compound & symmetry & case & functional & computed electronic band gap [eV] & experiment \\
\hline
YAlN2 & P3m1 & -1.5% biaxial strain in the (0001) plane & HSE06@PBE & 2.88 & - \\
alpha-aluminum hydride & - & at 6 GPa & GW (G0W0 from PBE) & 4.71 & AlH3 (R-3c) at ambient pressure: optical gap 3.72 eV (powder, UV-vis diffuse reflectance absorption edge) \\
L12 TiPd3 & Pm-3m & - & rev-vdW-DF2 & 0.00 & - \\
Ga$_{3}$P$_{2}$Sb & I$\bar{4}$m2 & on the lattice of Ga3As2Sb & DFT-HSE06 & 0.92 & Ga3P2Sb (alloy, F-43m): band gap 1.65 eV (film) \\
rocksalt lanthanum monotelluride & - & -4.5% biaxial strain in the (111) plane & WC & 0.00 & unstrained LaTe (NaCl type, Fm-3m): band gap 0 eV (a metal, no gap) \\
rock-salt SrO & Fm-3m & +2.25% biaxial strain in the (001) plane & GW (G0W0 from PBE) & 4.78 & unstrained SrO (Fm-3m): band gap 5.8 eV \\
potassium molybdate (K$_{2}$MoO$_{4}$) & Fd$\bar{3}$m & - & HSE06@PBE & 6.44 & - \\
SrZn$_{5}$ & P6/mmm & - & DFT-r2SCAN & 0.00 & - \\
fcc niobium dihydride & - & +2.4% uniaxial strain along [001] & DFT-PBE & 0.00 & - \\
CuWAl$_{6}$ & P4/mmm & on the lattice of TiWAl6 & DFT-PBE & 0.00 & - \\
marcasite-type iron diselenide & - & - & DFT-PBEsol & 0.32 & band gap 0.9 eV \\
rutile tin dioxide & - & -3% biaxial strain in the (001) plane & HSE06@PBE & 3.04 & unstrained SnO2 (rutile, P42/mnm): band gap 3.6 eV (single crystal) \\